{"compound": "RbAgGaF6", "space_group": "C2", "method": "DFT-HSE06", "calculated VBM–CBM gap [eV]": 0.00}
{"compound": "GeSiO4", "space_group": "Cmmm", "system": "(010) surface, 12.3 Å film", "method": "DFT-r2SCAN", "specific surface energy [J/m2]": 1.23}
{"compound": "SrAg2GaGe", "space_group": "I4mm", "method": "r²SCAN+SOC", "density of electronic states g(E) within roughly 0.4 eV on either side of the Fermi level [states/eV per atom]": 0.379}
{"compound": "BaMgF4", "space_group": "Cmcm", "system": "Au substituting for Mg, 1 in 4", "observed": "undoped BaMgF4 (Cmc21): optical gap 9.5 eV (absorption onset from transmission and excitation spectra)", "method": "HISS", "calculated largest energy gap near the Fermi level [eV]": 4.367, "calculated electronic gap between occupied and empty levels [eV]": 4.367, "total magnetization of the cell [Bohr magnetons]": 1, "maximum spin magnetic moment on a single atom [Bohr magnetons]": 0.697}
{"compound": "MgMn4O8", "space_group": "C2", "method": "DFT-PBEsol", "calculated largest energy gap near the Fermi level [eV]": 0.596, "calculated electronic gap between occupied and empty levels [eV]": 0.596}
{"compound": "Mg3HfIn4", "space_group": "C2/m", "method": "vdW-DF-cx", "density of electronic states g(E) within roughly 0.4 eV on either side of the Fermi level [states/eV per atom]": 0.466}
{"compound": "Ca2GeP2", "space_group": "Cmc21", "system": "neutral missing Ge atom, 30-atom supercell, referenced to the pure elements", "method": "DFT-r2SCAN", "E_f [eV]": 1.31}
{"compound": "SnGe2C", "space_group": "P-6m2", "system": "neutral Ge vacancy (next to 4 Ge), 32-atom cell, from the pure elements", "method": "DFT-PBEsol", "E_f [eV]": 0.98}